Computed values

## C10H15N3O8 [P1]
HSE06+D3 results
average volume per atom: 9 Å³ per atom
lab value: volume 8.78 Å³/atom (291 K, diffraction)

## In3Pu [#123], +1.6% biaxial strain in the (001) plane
DFT (PBEsol) results
remark: not the ground state
average volume per atom: 24 Å³ per atom

## RbYO2 [R-3m], +1.12% shear strain between [11-20] and [1-100]
DFT (PBEsol) results
remark: doubtful
electron effective mass m*: 0.58 m₀

## PdRh5 [#164]
DFT (PBEsol) results
average volume per atom: 14 Å³ per atom

## Ge7P16Si [#148]
DFT (PBEsol) results
near-Fermi-level density of states (DOS, window half-width ≈ 0.4 eV): 0.237 states/eV per atom

## C6H8Cl2N2Ni [P2/c], at 3 GPa
rVV10 results
remark: without LO-TO splitting
highest Γ-point phonon frequency: 3206 cm^-1

## AgAl6Cu2Ni [#156]
EAM (force field) results
C11: 81.67 GPa
C12: 95.25 GPa
C13: 62.97 GPa
C33: 118.0 GPa
C44: 8.28 GPa

## gamma-HZr [#131], +1.6% biaxial strain in the (001) plane, other dimensions held
r2SCAN meta-GGA results
mean nearest-neighbor separation: 2.066 Å
minimum first-shell coordination distance d_min of Zr: 2.066 Å
longest Zr–X distance (X = first-shell neighbor): 2.066 Å

## Mg2O6ScTa [#146]
DFT (PBEsol) results
C13: 102.2 GPa
C33: 266.8 GPa
C44: 89.60 GPa
ν (Hill average): 0.277
polycrystalline P-wave velocity: 7.161 km s⁻¹
aggregate shear-wave velocity VS: 3.977 km s⁻¹

## SeSiSn [#129]
DFT (PBEsol) results
ΔEf: 0.0 eV per atom

## MgLu2SiO6 [R-3]
DFT (PBEsol) results
electron effective mass m*: 0.40 m₀

## Al3CuP2Se2 [#115]
PBEsol+U+SOC results
remark: without LO-TO splitting
highest Γ-point phonon frequency: 447 cm^-1

## OTi6 [#163], +1% biaxial strain in the (0001) plane
r2SCAN meta-GGA results
strain along the (0001) plane normal: -0.547 %

## In7NP6 [#160]
r2SCAN meta-GGA results
ρ_calc: 4.915 g cm⁻³
mean nearest-neighbor separation: 2.469 Å
a-axis lattice constant: 4.091 Å
unit-cell edge length c: 70.18 Å
average first-shell bond length around the In site: 2.505 Å

## Ruddlesden–Popper O7Sr3V2, at 4.5 GPa
DFT (PBEsol) results
computed band gap: 0.0 eV

## NiRh4 [#166]
DFT (PBEsol) results
a-axis lattice constant: 2.653 Å
unit-cell edge length c: 31.95 Å
ρ_calc: 12.03 g cm⁻³
mean nearest-neighbor separation: 2.594 Å

## K2NiF4-type Ca2GeO4 [#139], -1.5% biaxial strain in the (001) plane
DFT (PBEsol) results
average volume per atom: 11 Å³ per atom
lab value: unstrained Ca2GeO4 (Pnma): volume 14.46 Å³/atom (295 K, diffraction)

## AsBCdO5 [#152]
vdW-DF-C09 results
remark: doubtful
direction-averaged hole mass mh (harmonic mean): 1.536 m₀

## In5CuSe6S2 [R3m]
PET-MAD-S 1.6 (machine-learned potential) results
remark: without LO-TO splitting
highest Γ-point phonon frequency: 303 cm^-1

## tetrataenite (FeNi), +2.4% uniaxial strain along [001]
DFT (PBEsol) results
average transverse strain: -0.865 %

## BaO4SrTl4 [#10]
MACE-MPA-0 (machine-learned potential) results
remark: doubtful: it includes the strain energy of another functional's geometry
ΔEf: -1.5 eV per atom

## CCaCo [#129]
PET-OMat-S (machine-learned potential) results
remark: without LO-TO splitting
highest Γ-point phonon frequency: 574 cm^-1

## Ga7InSe6Te2 [#156], at 4 GPa
r²SCAN+D3(BJ) results
ΔV/V: -9.335 %

## C2Li2N2SSe [#1], P1 order with 67% unlike pairs
EV93 results
remark: doubtful
electron effective mass m*: 1.70 m₀